crystal  space group  case  method  remark  result  expt.
ordered Cd0.125Mg0.875S0.75Te0.25  P3m1  -  HSEsol  -  calculated max. energy gap near EF 1.562 eV; calculated electronic gap between occupied and empty levels 1.562 eV  -
beta-HfNI  -  Y at the Hf position (YHf), 1 out of 8  DFT (LDA)  -  calculated max. energy gap near EF 1.027 eV; calculated electronic gap between occupied and empty levels 0.000 eV  -
Pb2CdS2Se  P3m1  neutral S-on-Se antisite, 24-atom cell  HSE06@PBE  -  calculated max. energy gap near EF 1.113 eV; calculated electronic gap between occupied and empty levels 1.113 eV  -
ordered Sc0.25In0.25Al0.5N  P3m1  neutral In-on-Sc antisite (InSc), 32-atom supercell  DFT-PBE  -  calculated max. energy gap near EF 1.559 eV; calculated electronic gap between occupied and empty levels 1.559 eV  -
Zr3N4  I-43d  neutral Li interstitial, 28-atom cell  DFT-PBE  -  calculated max. energy gap near EF 1.357 eV; calculated electronic gap between occupied and empty levels 0.000 eV  undoped Zr3N4 (cubic (c-Zr3N4), I-43d): band gap 1.6 eV
ordered Sn0.0625Ge0.0625Si0.875  P-42m  Ga at the Si position (GaSi) (site 5 of 5), 1 out of 28  PBE0  -  calculated max. energy gap near EF 0.471 eV; calculated electronic gap between occupied and empty levels 0.000 eV  -
alpha-CsCl  Pm-3m  -  DFT-PBE  -  calculated max. energy gap near EF 5.023 eV; calculated electronic gap between occupied and empty levels 5.023 eV  band gap 8.3 eV
anatase-type ZrO2  -  N at the O position (NO), 1 out of 20  HSEsol  doubtful  calculated max. energy gap near EF 2.489 eV  ZrO2 (phase not stated): band gap 5.8 eV (gate oxide)
perovskite KMgF3  Pm-3m  Na at the K position (NaK), 1 out of 7  PBE0@PBE  -  calculated max. energy gap near EF 10.20 eV; calculated electronic gap between occupied and empty levels 10.20 eV  -
Ga2AlPAs2  P3m1  neutral Ga-on-As antisite (GaAs) (next to 4 Ga), 24-atom supercell  BLYP  doubtful  calculated max. energy gap near EF 0.382 eV  -
In5AlPAs5  P1  -  HSE06@PBE  -  calculated max. energy gap near EF 0.794 eV; calculated electronic gap between occupied and empty levels 0.794 eV  -
ordered LiTa0.5Nb0.5O3  Amm2  -  HSE06@PBE  -  calculated max. energy gap near EF 5.351 eV; calculated electronic gap between occupied and empty levels 5.351 eV  -
MoSi2-type OsAl2  -  with -1.6% equibiaxial strain applied parallel to (001)  DFT-PBE  -  calculated max. energy gap near EF 0.372 eV; calculated electronic gap between occupied and empty levels 0.372 eV  -
ordered Hf0.25Zr0.25Ti0.5O2  Pm  -  PBE0  -  calculated max. energy gap near EF 5.150 eV; calculated electronic gap between occupied and empty levels 5.150 eV  -
ordered WSe1.75Te0.25  P3m1  neutral Te self-interstitial (Te(i)), 36-atom supercell  HSE03  -  calculated max. energy gap near EF 0.713 eV; calculated electronic gap between occupied and empty levels 0.713 eV  -
BaTiO3  Pm-3m  vanadium at the Ti position, 25% V doping  SCAN  -  calculated max. energy gap near EF 1.613 eV; calculated electronic gap between occupied and empty levels 0.000 eV  undoped BaTiO3 (Pm-3m): band gap 3.41 eV (thermal gap from high-temperature equilibrium conductivity (above 600 C), conductivity minimum vs PO2)
Pb3S2Te  P-3m1  -  hybrid DFT (HSE06)  -  calculated max. energy gap near EF 0.964 eV; calculated electronic gap between occupied and empty levels 0.964 eV  -
Ag2Nb2N3F3  C2  -  r2SCANh  -  calculated max. energy gap near EF 2.122 eV; calculated electronic gap between occupied and empty levels 2.122 eV  -
ScInAl2O6  R3  Zn at the Al position (ZnAl) (site 1 of 2), 1 out of 8  PBE0  -  calculated max. energy gap near EF 4.740 eV; calculated electronic gap between occupied and empty levels 0.000 eV; total spin moment per cell 1 Bohr magnetons; largest on-site spin moment 0.114 Bohr magnetons  -
BaSr2Ti3O9  P-3m1  -  TPSS  -  calculated max. energy gap near EF 1.889 eV; calculated electronic gap between occupied and empty levels 1.889 eV  -
β-Sn3N4  -  C at the N position (CN) (site 1 of 2), 6.25% C doping  PBE0@PBE  -  calculated max. energy gap near EF 2.041 eV; calculated electronic gap between occupied and empty levels 2.041 eV; total spin moment per cell 1 Bohr magnetons; largest on-site spin moment 0.244 Bohr magnetons  undoped Sn3N4 (γ, spinel, Fd-3m): band gap 1.55 eV
Sr6Si4Sb7Se  P-1  middle pair  DFT (r2SCAN)  -  calculated max. energy gap near EF 0.803 eV; calculated electronic gap between occupied and empty levels 0.000 eV  -
Cd3Be3S5Se  P3m1  neutral Be vacancy (VBe) (site 3 of 3), 36-atom supercell  hybrid DFT (HSE06)  -  calculated max. energy gap near EF 2.077 eV; calculated electronic gap between occupied and empty levels 0.000 eV; largest on-site spin moment 0.443 Bohr magnetons  -
GeSi2  P3m1  neutral Si-on-Ge antisite (SiGe) (site 2 of 4), 36-atom supercell  HSE06@PBE  -  calculated max. energy gap near EF 1.060 eV; calculated electronic gap between occupied and empty levels 1.060 eV  -
ordered Al0.5Ga0.5Te  -  sheet  HSE06@PBE  -  calculated max. energy gap near EF 1.907 eV; calculated electronic gap between occupied and empty levels 1.907 eV  -
Ba2SrTi3O9  Pm  -  DFT-PBEsol  -  calculated max. energy gap near EF 2.056 eV; calculated electronic gap between occupied and empty levels 2.056 eV  -
LaBiFe2O6  R3  -  RPBE  -  calculated max. energy gap near EF 0.965 eV; calculated electronic gap between occupied and empty levels 0.965 eV  LaBiFe2O6 (orthorhombic perovskite, Pnma): band gap 2.17 eV (ceramic, UV-Vis-NIR diffuse reflectance)
ordered Hf0.25Zr0.75O2  Amm2  N at the O position (NO) (site 2 of 6), 12.5% N doping  HSE06@PBE  doubtful  calculated max. energy gap near EF 2.136 eV  -
MgZn2Se3  P3m1  -  HSE06@PBE  -  calculated max. energy gap near EF 2.520 eV; calculated electronic gap between occupied and empty levels 2.520 eV  -
MgZnO2  P3m1  -  hybrid DFT (HSE06)  -  calculated max. energy gap near EF 3.238 eV; calculated electronic gap between occupied and empty levels 3.238 eV  Mg0.5Zn0.5O (alloy): band gap 4.5 eV (film)
zinc-blende AlAs  -  -  DFT-PBE  -  calculated max. energy gap near EF 1.491 eV; calculated electronic gap between occupied and empty levels 1.491 eV  band gap 2.1 eV (zinc blende, photoresponse of surface barrier contact)
ScBi2FeO6  R3  Ti at the Bi position (TiBi) (site 2 of 2), 1 out of 6  HSEsol  -  calculated max. energy gap near EF 1.432 eV; calculated electronic gap between occupied and empty levels 0.777 eV; total spin moment per cell 14 Bohr magnetons; largest on-site spin moment 4.194 Bohr magnetons  -